Simulation summary

According to r2SCAN meta-GGA, Zn4SnSiO8 (F-43m) (+2.4% shear deformation between [110] and [001]) has a mean nearest-neighbour distance of 1.875 Å, a minimum distance from O to its nearest neighbors of 1.677 Å and a distance from oxygen to the furthest atom in its first coordination sphere of 2.043 Å. According to SevenNet-l3i5 (machine-learned potential), TiMoN2 (P6_3/mmc) has a G_Hill of 89.66 GPa, a Young's modulus (Voigt–Reuss–Hill average) of 240.6 GPa, a C11 of 395.4 GPa, a C12 of 227.6 GPa, a C13 of 113.4 GPa and a C33 of 584.9 GPa. At the PW91 level, disodium sulfide (P6_3/mmc) shows a calculated energy gap of 1.6 eV. According to PBE+U, V4BiO10 (C2/m) has a cell length a of 20.86 Å, a unit cell dimension b of 3.773 Å, a lattice constant c of 9.837 Å and a β angle of the conventional unit cell of 98.50 degrees. According to DFT (PBEsol), Al4PAs3 (Pmm2) has an electron effective mass of 0.30 m_e. At the DFT (PBEsol) level, MgZnO2 (R-3m) shows a calculated smallest direct gap of 2.880 eV. As measured, MgZnO2 (alloy, P63mc) has a band gap of 4.5 eV (film). According to PET-MAD-S 1.6 (machine-learned potential), chalcopyrite copper indium disulfide (-1% (001) biaxial strain) has a volume per atom of 21 Å3/atom. Measurements on unstrained CuInS2 (I-42d) find a volume of 21.22 Å³/atom (diffraction). According to PW91, Sr2BiTaO6 (P4/mmm) has a volume per atom of 16 Å3/atom. At the SCAN level, Ru4HfTaSi4 (P4/mmm) shows a volume per atom of 15 Å3/atom. At the HSE06 hybrid DFT level, lead titanium oxide (Amm2) shows a calculated energy gap of 3.4 eV. According to PET-OMAD-S (machine-learned potential), sulvanite-type copper tantalum sulfide (P-43m) has a lowest zone-centre optic mode frequency (negative when imaginary) of 85.03 cm⁻¹. At the DFT-LDA level, SnMo3S8 (Imm2) shows a density of electronic states g(E) within roughly 0.4 eV on either side of the Fermi level of 0.229 states/eV per atom. At the DFT (PBE) level, WTiV2S8 (C2/m) shows a magnetic moment per atom of 0.1 μ_B/atom. At the RPBE level, RuPd2Ni3Si3 (Amm2) (remark: doubtful: it includes the strain energy of another functional's geometry) shows an E_form of -0.5 eV/atom. According to WC, ScGaAl2N4 (P3m1) (remark: doubtful) has an electron effective mass of 0.27 m_e. At the spline MEAM (force field) level, R8 elemental silicon (R-3) (-1% (0001) biaxial strain) (remark: doubtful: this method may have relaxed the cell to another structure than the given one; without LO-TO splitting) shows a maximum zone-center phonon frequency (no LO-TO splitting) of 596 cm⁻¹. Measurements on unstrained Si (diamond, Fd-3m) find a highest zone-centre phonon of 520.2 cm⁻¹ (single crystal, 298 K, Raman scattering). At the DFT (PBE) level, Ag2Au7Sn2Bi (P3m1) shows an E_form of 0.0 eV/atom. According to DFT (PBE), a sheet of GeSSe has an electron affinity of 5.4 eV. According to HSE06 hybrid DFT, La2MnAlO6 (P4/mmm) (under 12 GPa pressure) (remark: doubtful) has a magnetic moment per atom of 0.4 μ_B/atom. According to PBE+D3, Ga2PAs (P3m1) has a lowest zone-centre optic mode frequency (negative when imaginary) of 61.97 cm⁻¹. At the GW (G0W0@PBEsol) level, CaZnO2 (P3m1) shows a calculated energy gap of 3.2 eV. According to optB88-vdW, Mo4S7Se (P3m1) has an orientationally averaged effective hole mass (harmonic average) of 0.944 m_e. According to CHGNet 0.3.0 (machine-learned potential), cadmium germanium diarsenide (P3m1) (under 2 GPa pressure) has a volume per atom of 26 Å3/atom. According to DFT (PBE), 2H-gallium(III) phosphide has a volume per atom of 21 Å3/atom. When GaP (F-43m) is measured, the volume is 20.24 Å³/atom (diffraction). At the HSE06@PBE level, In4Al4P4Sb3As (R3m) (+0.5% (0001) biaxial strain) shows a calculated energy gap of 0.8 eV. At the PBE+D3(BJ) level, CuAuClI (Pmm2) shows a mass density of 7.441 g/cm^3, a mean nearest-neighbour distance of 2.663 Å, a cell length a of 3.941 Å, a unit cell dimension b of 3.978 Å, a lattice constant c of 6.020 Å and an average of the 8 shortest interatomic distances from the Cu site of 2.751 Å. At the DFT-LDA level, Zr2TiMoN4 (I-4m2) (-1% (001) biaxial strain) shows a density of electronic states g(E) within roughly 0.2 eV on either side of the Fermi level of 0.551 states/eV per atom. According to revPBE, BaTiGe (P4/nmm) (+0.8% (001) biaxial strain) has a calculated energy gap of 0.0 eV. According to PBE+U, Gd2Ir2O5S2 (I4/mmm) has a volume per atom of 16 Å3/atom. At the DFT (PBEsol) level, PtNi (R-3m) shows a magnetic moment per atom of 0.5 μ_B/atom. As measured, PtNi (disordered, Fm-3m) has a saturation moment per atom of 0.25 μB (disordered, vibrating sample magnetometer). According to DFT (PBEsol), Mg4SSe3 (P-6m2) has a volume per atom of 24 Å3/atom. According to revTPSS, Cd4Pb2S3Se3 (P3m1) has an orientationally averaged effective hole mass (harmonic average) of 0.884 m_e.